Simulation summary

In experiments on unstrained Si3N4 (P63/m), the volume is 10.42 Å³/atom (diffraction). Calculations on willemite-II trisilicon tetranitride (under uniaxial strain of -2.4% in the [111] direction) with GFN1-xTB (tight binding) yield a cell volume per atom of 10 Å3/atom.
With DFT-PBE, we obtain for monoclinic MnNiO2 [C2/m, no. 12] (in the unit cell of FeNiO2) a max. atomic spin moment ms of 4.083 μ_B.